Within PET-OMat-S (machine-learned potential), the (010) surface of ordered Hf0.5Ti0.5Si2 in Amm2, orthorhombic (7.2 Å slab) is found to have a surface energy of 1.84 J/m2.
Within PBEsol, the (100) surface of AgCu2Sn in Pmn21 (4.4 Å film) is found to have a work function of 4.64 eV.
Bi substituting for Te (next to 3 W) in WMoTe4 in P-6m2 (1 in 16) was studied in PET-MAD-S 1.6 (machine-learned potential) (remark: doubtful: it includes the strain energy of another functional's geometry), where its substitution energy equals 1.07 eV.
ordered Ga0.4Al0.6As in Imm2, orthorhombic was studied in GFN1-xTB (tight binding), where its volume equals 22.6 Å³/atom.
The (11-20) surface of ordered Mg0.25Zn0.75O in R3m, rhombohedral (4.8 Å slab) was studied in PBE+D3(BJ), where its electron affinity equals 3.88 eV.
WP2 in C2/m, monoclinic was studied in PBE, where its lattice constant a equals 8.534 Å, its lattice constant b equals 3.190 Å, its lattice constant c equals 7.510 Å, its density equals 9.147 g/cm³, its mean distance to the nearest neighbour equals 2.399 Å and its β of the conventional cell equals 119.2 °. When it is measured, a = 8.49, b = 3.162, c = 7.456 Å (alpha, monoclinic OsGe2-type, single crystal, single-crystal X-ray diffraction, on the paper's own axes) and the density is 9.3 g/cm³ (α).
Within r2SCAN, Co incorporated on the Pt sublattice (4-fold site) in Pt2LiS3 in R-3m, rhombohedral (25% Co-doped) is found to have a net spin moment of the cell of 1 μB and a largest spin moment on one atom of 1.093 μB.
A sheet of orthorhombic MoO3 (2-layer slab) was studied in vdW-DF-C09, where its electron affinity equals 6.90 eV. In experiments on MoO3 (Pnma), the electron affinity is 6.4 eV.
Within MACE-MPA-0 (machine-learned potential), ordered Ta0.5Nb0.5Ru in P4/mmm, tetragonal is found to have a lowest optical phonon at the zone centre (negative if imaginary) of 74.59 cm⁻¹.
Within PBEsol, ZrO2 in P42/nmc, tetragonal is found to have a lattice constant a of 3.587 Å, a lattice constant c of 5.176 Å, a density of 6.145 g/cm³, a mean distance to the nearest neighbour of 2.077 Å and a mean distance from Zr to its 4 nearest neighbours of 2.077 Å. Measurements on it find a = 5.11 Å (tetragonal, face-centred fluorite-type cell) and a density of 6.1 g/cm³ (tetragonal).
GaIn3Se3S in Cm, monoclinic was studied in HSE06@PBE, where its theoretical band gap equals 1.18 eV.
Within SevenNet-0+D3(BJ) (machine-learned potential), Mo2W2S5Se3 in Cm, monoclinic is found to have a volume of 18.2 Å³/atom.
Within PBE+D3(BJ), a neutral Al vacancy in Ga2Al2P3As in Pmm2 (32-atom cell, from the pure elements) (remark: doubtful: it includes the strain energy of another functional's geometry) is found to have a formation energy of 4.84 eV.
A neutral vacant vanadium site in V2MgO6 in C2/m, monoclinic (27-atom simulation cell) was studied in PBEsol, where its theoretical widest gap near the Fermi level equals 1.500 eV and its theoretical gap between filled and empty levels equals 0.060 eV.
Within PBE, In incorporated on the Ge sublattice (site 1 of 2) in GeSi2N4 in Pm, monoclinic (1/4 substitution) (remark: doubtful) is found to have a substitution energy of 3.29 eV.
Within rev-vdW-DF2, the (11-20) surface of Sn2SiGe3 in P3m1, trigonal (6.3 Å thick hydrogen-passivated film) (remark: doubtful: it includes the strain energy of another functional's geometry) is found to have a surface energy relative to the bulk and H2 molecules of 0.414 J/m².
The (101) surface of Bi2O2Te in I4/mmm, tetragonal (7.7 Å slab) was studied in PBE, where its ionization potential equals 4.19 eV.
Within PBEsol, Si incorporated on the P sublattice in PdP2 in C2/c, monoclinic (4.17% Si-doped) is found to have a lattice constant a of 6.771 Å, a lattice constant b of 5.872 Å, a lattice constant c of 5.876 Å, a mean distance from the doped site to its 4 nearest neighbours of 2.314 Å and a change in volume per atom of -0.186 %.
Within SevenNet-0 (machine-learned potential), a neutral Th-on-Rh antisite defect (next to 6 Ga and 3 Th) in GaRhTh in P31m, trigonal (supercell size: 27 atoms, reference: pure elements) is found to have a formation energy of 3.13 eV.
Within r2SCAN, the (11-20) surface of BAlAsSb in R3m (3.8 Å film) is found to have a theoretical band gap of 1.53 eV.
Within PBEsol, B incorporated on the Si sublattice (site 2 of 2) in α-Si3N4 (1/12 substitution) (remark: doubtful) is found to have a net spin moment of the cell of 0.457 μB and a largest spin moment on one atom of 0.100 μB.
The (100) surface of ordered Ga0.5Al0.5P in P-4m2, tetragonal (13.6 Å slab) was studied in PBEsol+D3, where its ionization potential equals 5.53 eV.
The (110) surface of thorite (ThSiO4) (10.1 Å slab) was studied in LDA, where its theoretical smallest direct gap equals 4.121 eV.
Within HSE06@PBE, the (101) surface of defect stannite In2ZnSe4 (10.5 Å slab) is found to have a theoretical band gap of 1.81 eV. In the lab, In2ZnSe4 (I-42m) shows a band gap of 2.0 eV (film, 295 K, optical absorption).
Within PBE, the (110) surface of CuAuPtCo in Pmm2, orthorhombic (4.4 Å slab) (remark: doubtful: the cells may differ in a second way, such as a distortion that only some of them made, so their differences needn't come from the stated change) is found to have a mean distance to the nearest neighbour of 2.573 Å and a shortest distance between two atoms of 2.481 Å.
Within PBE, the (0001) surface of Na3As-type Na3Sb (18.9 Å slab) is found to have an ionization potential of 2.86 eV. Experimentally, Na3Sb (P63/mmc) has an ionisation energy of 3.1 eV (film, effective photoemission threshold of photocathode).
Within PBEsol, the (010) surface of MnP-type PdGe in Pnma, orthorhombic (3.5 Å slab) is found to have a work function of 4.80 eV.
A sheet of SnVS4 in C2/m, monoclinic (1L) was studied in r2SCAN+D3(BJ), where its formation energy equals -0.67 eV/atom.
A neutral vacant O site in stishovite (SiO2) (24-atom simulation cell) was studied in HSE06@PBE, where its theoretical widest gap near the Fermi level equals 4.829 eV and its theoretical gap between filled and empty levels equals 4.829 eV. As measured, undoped SiO2 (P42/mnm) has an optical gap of 8.75 eV (single crystal, 290 K, optical absorption threshold).
Within HSE06, Bi substituting for Sn (site 2 of 2) in MgZnSn2O6 in R3 (1 in 8) (remark: doubtful) is found to have a theoretical widest gap near the Fermi level of 1.341 eV.
Within rigid-ion Morse (force field), the (10-10) surface of zincite (ZnO) (11.4 Å slab) is found to have a surface energy of 1.22 J/m2.
A neutral native S interstitial in Cd5S2SeTe2 in Cm, monoclinic (30-atom simulation cell) was studied in PBEsol, where its theoretical gap between filled and empty levels equals 0.174 eV.